{"compound": "zirconium chloride", "space_group": "P2/c", "method": "B3LYP", "remark": "it relaxed far from the starting structure", "a-axis lattice constant [angstrom]": 10.008, "unit cell dimension b [angstrom]": 11.791, "c lattice constant [angstrom]": 6.430, "β angle [°]": 99.40, "lab value": "a = 6.361, b = 7.407, c = 6.256 Å (X-ray diffraction, on the paper's own axes)"}
{"compound": "defect chalcopyrite cadmium gallium sulfide", "space_group": "I-4", "method": "r²SCANh", "a-axis lattice constant [angstrom]": 5.594, "c lattice constant [angstrom]": 10.194, "lab value": "a = 5.577, c = 10.08 Å (defect chalcopyrite, 298 K)"}
{"compound": "lanthanum(III) phosphate", "space_group": "P2₁/c", "method": "BLYP", "volume [Å³ per atom]": 13.6, "lab value": "volume = 12.74 Å³/atom (diffraction)"}
{"compound": "cubic strontium dichloride", "method": "RPBE", "remark": "of the electrons alone, at long wavelengths", "refraction index": 1.66, "refractive index anisotropy (Δn)": 0.000, "lab value": "refractive index = 1.6"}
{"compound": "KV4O10", "space_group": "Cmcm", "method": "SCAN", "spin magnetic moment of V [μ_B]": 0.24}
{"compound": "defect stannite In₂HgTe₄", "method": "r²SCAN+D3", "static relative permittivity": 14.3, "lab value": "static permittivity = 9.64 (defect stannite, single crystal, along c, 300 K, infrared reflectivity)"}
{"compound": "Li2ZnSnSe4", "space_group": "Pc", "system": "on the r2SCAN structure", "method": "HLE17", "computed direct band gap [eV]": 2.04, "lab value": "band gap = 1.87 eV (monoclinic)"}
{"compound": "Dy₂Ba₃P₄S₁₆", "space_group": "Pbcn", "method": "DFT-PBEsol", "remark": "4f levels left out", "computed direct band gap [eV]": 2.25}
{"compound": "strontianite (strontium carbonate)", "method": "PBE+D3", "incompressibility [GPa]": 61, "lab value": "bulk modulus = 59 GPa (strontianite (aragonite type), single crystal, 298 K, adiabatic, aggregate from single-crystal stiffnesses, Brillouin spectroscopy)"}
{"compound": "delafossite copper(I) gallium oxide", "method": "DFT-HSE06", "formation energy from the elements [eV/atom]": -1.43}
{"compound": "Pb₂RbBr₅", "space_group": "I4/mcm", "method": "PBE0", "computed Eg [eV]": 4.57, "lab value": "optical gap = 3.51 eV (tetragonal layered, powder, optical absorption spectroscopy)"}
{"compound": "tetragonal AuCsI₃ perovskite", "method": "vdW-DF2", "computed direct band gap [eV]": 0.56, "lab value": "band gap = 1.31 eV (mixed-valence double perovskite, direct)"}
{"compound": "B20 cobalt monosilicide", "method": "vdW-DF2", "volume [Å³ per atom]": 11.6}
{"compound": "Ti₅Sr₂Ba₃O₁₅", "space_group": "C2/m", "method": "RPBE", "remark": "of the electrons alone, at long wavelengths", "refraction index": 2.56, "refractive index anisotropy (Δn)": 0.00305, "lab value": "Ba0.6Sr0.4TiO3 (alloy, Pm-3m): refractive index = 2.25 (film, at 800 nm, Mn-doped)"}
{"compound": "Ag5SbS4", "space_group": "Cmc21", "method": "B3LYP", "remark": "it relaxed far from the starting structure", "a-axis lattice constant [angstrom]": 7.654, "unit cell dimension b [angstrom]": 13.285, "c lattice constant [angstrom]": 10.149, "lab value": "a = 7.84, b = 12.47, c = 8.54 Å (diffraction, on the paper's own axes)"}
{"compound": "InGdBa₂Se₅", "space_group": "Cmc2₁", "method": "B3LYP", "a-axis lattice constant [angstrom]": 4.357, "unit cell dimension b [angstrom]": 19.523, "c lattice constant [angstrom]": 13.742, "lab value": "a = 4.269, b = 18.79, c = 13.269 Å (153 K, diffraction, on the paper's own axes)"}